## GaF3 (space group P63/mmc)
r2SCAN+D4 results
average volume per atom: 14.6 Å^3/atom
observed: GaF3 (R-3c): volume 11.77 Å³/atom (293 K, diffraction)

## (12-32)-oriented trigonal CoFe2 surface (space group P-3m1, no. 164)
r2SCAN results
E_surf: 2.87 J/m2

## rhombohedral Al2C3N6 (space group R-3c, no. 167)
HSE06 results
magnetization M: 0.00 μB per atom

## monoclinic Ti4HfN (space group C2/c, no. 15)
r2SCAN results
ρ: 6.72 g cm⁻³
formation energy ΔEcp relative to the most competing phases: 50 meV atom⁻¹
energy of cohesion: 5.68 eV atom⁻¹
total DOS at the Fermi energy: 0.60 per eV per atom